Computed values

Q: What does r2SCAN+rVV10 give for CdSe2 in Pnnm?
A: The bulk modulus B is 59 GPa.

Task: estimate the r2SCAN result for double perovskite NbYSr2O6.
Answer: atomic volume 14.1 Å³/atom
In experiments on it, the volume is 14.05 Å³/atom (293 K, diffraction).

Task: estimate the r2SCAN+rVV10 result for MoW2Te6 in Cm, no. 8.
Answer: atomic volume 25.9 Å³/atom

Task: estimate the r2SCAN+rVV10 result for CsLa7Al4Si4As2Te2 in R-3m.
Answer: atomic volume 27.5 Å³/atom

Task: estimate the r2SCAN result for V10Mg11O21 in Cm, no. 8.
Answer: maximum local moment m_max 2.14 μ_B, magnetization 0.00 T and E(lowest non-FM order) − E(FM) -342 meV per magnetic atom

Q: What does r2SCAN give for W2CoSn in P4/nmm?
A: The enthalpy of formation is 0.19 eV/atom.

Q: What does r2SCAN+U give for interstitial H in SmVO3 in Pnma (remark: 4f moments left out)?
A: The H binding energy (one added atom) is -1.57 eV, the volume change on inserting one H atom is 6.1 Å3 and the change in total magnetization of the cell upon insertion of one H atom is 1 μ_B.

Task: estimate the r2SCAN+rVV10 result for a (141)-oriented Ge3AsTe4 surface in Imm2, no. 44 (remark: perhaps lowered by a distortion).
Answer: γ_surf 0.30 J m⁻²

Q: What does HSE06 give for GaSiTe in R-3m, no. 166?
A: The calculated electronic band gap is 1.21 eV.

Task: estimate the G₀W₀@r2SCAN result for lead-tin yellow type I (SnPb2O4) in P42/mbc, no. 135 (start: r²SCAN).
Answer: minimum direct gap from r²SCAN-based G₀W₀ 3.90 eV and smallest vertical gap minus band gap by single-shot GW on r2SCAN orbitals 0.08 eV

Q: What does r2SCAN give for Sc7GaAs8O32 in C2/m, no. 12?
A: The atomic volume is 12.5 Å³/atom.

Q: What does r2SCAN give for BaSiP2 in I-42d, no. 122?
A: The total magnetic moment per atom is 0.00 Bohr magnetons per atom.

Q: What does RPBE give for the (11-21) surface of Ag2Ga in P-62m (remark: relaxed again to a volume 8% larger than its try's)?
A: The DFT (RPBE) adsorption energy for O* is 0.97 eV, the *CO adsorption energy ΔE from RPBE is 0.01 eV and the RPBE adsorption energy of O relative to that of CO is 0.96 eV.

Task: estimate the r2SCAN+rVV10 result for a (110)-oriented Cs2SH2Se surface in P42/m, no. 84.
Answer: γ_surf 0.24 J m⁻²

Task: estimate the r2SCAN result for V7Nb3O20 in P1, no. 1 (remark: the magnetic order is undecided).
Answer: total magnetic moment per atom 0.33 Bohr magnetons per atom

Q: What does r2SCAN give for Ta2Mo3Ni7P11S2 in P3m1?
A: The atomic volume is 14.0 Å³/atom.

Q: What does r2SCAN give for a (010)-oriented AlGa2N3 surface in Imm2, no. 44?
A: The VBM depth below vacuum is 6.04 eV.

Q: What does r2SCAN+rVV10, against HSE06's band edges give for Ge on As's site in AsS in Pbcn?
A: The depth of the deepest CTL from the closest band edge is 0.08 eV and the dopant acceptor ionization energy EA − EV is 0.08 eV.

Task: estimate the r2SCAN+rVV10 result for Pd37Se6 in Amm2, no. 38 (remark: the magnetic order is undecided).
Answer: total magnetic moment per atom 0.18 Bohr magnetons per atom

Task: estimate the HSE06 result for TiCu2BaS4 in P21/c, no. 14.
Answer: calculated electronic band gap 2.43 eV

Task: estimate the HSE06, as a correction to r2SCAN+rVV10 result for a (011)-oriented CrZnO4 surface in Cmcm, no. 63.
Answer: ionisation energy calculated with HSE06 8.90 eV and EA (HSE06, most stable surface) 5.56 eV

Task: estimate the r2SCAN result for AuTi2N MAX phase.
Answer: mass density 9.55 g/cc, signed distance to the hull of all other phases (positive above) 38 meV atom⁻¹, cohesive energy 5.62 eV/atom and DOS(EF) 0.37 per eV per atom

Task: estimate the r2SCAN result for HfMgF6 in Fm-3m, no. 225.
Answer: total magnetic moment per atom 0.00 Bohr magnetons per atom

Q: What does r2SCAN give for W4Rb4O13 in Cmcm, no. 63?
A: The mass density is 7.72 g/cc, the signed distance to the hull of all other phases (positive above) is 116 meV atom⁻¹, the cohesive energy is 5.65 eV/atom and the DOS(EF) is 0.12 per eV per atom.

Task: estimate the r2SCAN result for a (001)-oriented GaNa2F5 surface in Cmcm, no. 63.
Answer: γ_surf 0.32 J m⁻²

Q: What does r2SCAN give for Hf5ScHg3N5 in P3m1, no. 156?
A: The total magnetic moment per atom is 0.00 Bohr magnetons per atom.

Q: What does r2SCAN give for SnZn10Mg9Te20 in I-4, no. 82?
A: The enthalpy of formation is -0.74 eV/atom.

Task: estimate the DD-r2SCANH result for B3ON2F in Pnma.
Answer: DD-r2SCANH minimum direct gap minus fundamental gap 0.25 eV

Task: estimate the band alignment in G0W0 (on r2SCAN's bands) result for the (100) surface of LiGeSe2 in P21/c (against: water) (remark: about 1.4 eV less on a face of like energy).
Answer: E_CBM − E(H⁺/H₂) at pH 7 (G0W0, vacuum energy scale) 0.53 eV and limiting driving force for water splitting at pH 7 on the most stable surface (G0W0) 0.53 eV

Task: estimate the r2SCAN result for MgGeN2 in P-6, no. 174.
Answer: enthalpy of formation -0.56 eV/atom

Q: What does r2SCAN give for a (010)-oriented Tc2MoB surface in Cmcm, no. 63 (another cut)?
A: The γ_surf is 3.24 J m⁻².

Q: What does r2SCAN+rVV10 give for CuBSe2 in Pna21, no. 33?
A: The atomic volume is 16.8 Å³/atom.